First-principles data

MnNiSn (F-43m), (110) surface, 10.2 Å film
functional: MS-B86bl
mean density of states in a window of roughly ±0.2 eV centred on EF: 0.534 states/eV per atom
largest local spin magnetic moment μ_spin: 4.088 μ_B

Ni5AsTe2 (I4/mmm, #139), free-standing 2D crystal, 2 layers
functional: optB88-vdW
calculated bandgap: 0.00 eV

MgMoF6 (C2/m), sheet, 1 layer
functional: r2SCAN+D3(BJ)-ATM
IP: 6.58 eV

SrPd2P4, (100) film, about 10 Å thick (on the ordered crystal's own axes)
functional: DFT (PBEsol)
remark: doubtful
work function φ: 4.53 eV

Heusler ScPd2Al (Fm-3m, #225), (110)-oriented surface, 11.1 Å film
functional: DFT (PBEsol)
mean density of states in a window of roughly ±0.2 eV centred on EF: 0.598 states/eV per atom

K-Na-Tl compound K8Na3Tl13 (R-3m, #166), neutral Na antisite on the Tl site (next to 5 K, 1 Na and 6 Tl), 24-atom cell, from the pure elements
functional: r2SCAN+SOC
remark: doubtful: it includes the strain energy of another functional's geometry
defect formation energy: 0.69 eV

Ta-V-Cu compound Ta2V3Cu (R-3m, #166)
functional: HSE06 hybrid DFT
calculated bandgap: 0.00 eV

silver cadmium indium selenide (AgCdInSe3) (Cm, #8), (010)-oriented surface, 10.7 Å film
functional: vdW-DF3-opt2
IP: 5.67 eV

Ru3Pt4NiAl4 (Cm), neutral Al vacancy (next to 4 Pt and 3 Ru), 36-atom cell, from the pure elements
functional: DFT (PBEsol)
defect formation energy: 3.23 eV

zinc telluride
functional: DFT (PBEsol)
volume per atom: 27.9 Å3/atom
measured: volume = 28.22 Å³/atom (diffraction)

willemite-type zinc orthogermanate
functional: DFT (PBEsol)
formation energy from the elements: -1.60 eV per atom

cobalt(II) pyrovanadate (C2/m, #12)
functional: r2SCAN+rVV10
magnetization M: 0.55 μB/atom

NaCu3ZrTeSeS2 (Cm, #8)
functional: LMBJ
electron effective mass: 1.24 mₑ

barium tungsten oxide (Ba2WO5) (Pnma, #62), vanadium substitutional on W, 1 in 4
functional: r2SCAN meta-GGA
net spin magnetisation per cell: 1 μ_B
largest local spin magnetic moment μ_spin: 0.292 μ_B

Pd4SiP (I41/amd)
functional: PET-MAD-S 1.6 (machine-learned potential)
formation energy from the elements: -0.54 eV per atom

nickel gallium germanide (Ni2GaGe2) (Pmmn, #59)
functional: DFT-LDA
mean density of states in a window of roughly ±0.2 eV centred on EF: 0.372 states/eV per atom